Cl1 I1 [P2_1/c, No. 14] by PET-MAD (a learned potential that was trained on r²SCAN), at its own relaxed structure and not DFT's => volume per atom 37 Å3/atom; vs measured: volume = 35.72 Å³/atom (diffraction)
chalcopyrite LiGaTe2 [I-42d] by DFT-PBE => volume per atom 31 Å3/atom
alpha-ThSi2-type LaSi2 by vdW-DF3-opt2 => volume per atom 21 Å3/atom
Ge1 In2 Li2 S6 [Cc, No. 9] by DFT-PBEsol => volume per atom 22 Å3/atom; vs measured: volume = 22.29 Å³/atom (296 K, diffraction)
hcp Ho by vdW-DF3-opt2 => volume per atom 30 Å3/atom; vs measured: volume = 31.12 Å³/atom (diffraction)
Ba2 Bi1 In1 Se5 [Cmc2_1, No. 36] by PBE0 => volume per atom 31 Å3/atom; vs measured: volume = 30.29 Å³/atom (293 K, diffraction)
ilmenite FeTiO3 [R-3] by hybrid DFT (HSE06) => volume per atom 11 Å3/atom; vs measured: volume = 10.53 Å³/atom (diffraction)
Ni3 S4 [Fd-3m, No. 227] by BEEF-vdW => volume per atom 15 Å3/atom; vs measured: volume = 16.05 Å³/atom (diffraction)
L12 UAl3 by HSE06+D3 => volume per atom 19 Å3/atom; vs measured: volume = 19.23 Å³/atom (diffraction)
A15 Nb3Ge [Pm-3n] by HSE06+D3 => volume per atom 16 Å3/atom; vs measured: volume = 17.25 Å³/atom (diffraction)
LiN3 [C2/m] by DFT-PBEsol => volume per atom 11 Å3/atom
zircon-type LuVO4 [I41/amd] by r²SCAN+D3 => volume per atom 13 Å3/atom; vs measured: volume = 12.80 Å³/atom (298 K, diffraction)
S4 Sc2 Zn1 [Fd-3m, No. 227] by HSEsol => volume per atom 20 Å3/atom
ZrCl4 [P2/c] by revTPSS (remark: it relaxed far from the starting structure) => volume per atom 41 Å3/atom; vs measured: volume = 27.82 Å³/atom (diffraction)
rock-salt AgF [Fm-3m] by MS2 => volume per atom 15 Å3/atom; vs measured: volume = 14.89 Å³/atom (diffraction)
orthorhombic LaFeO3 by rev-vdW-DF2 => volume per atom 11 Å3/atom; vs measured: volume = 12.14 Å³/atom (275 K, diffraction)